cubic PdSi [F-43m] was studied in RPBE, where its V/N equals 20.8 A^3/atom. As measured, PdSi (Pnma) has a volume of 14.51 Å³/atom (diffraction).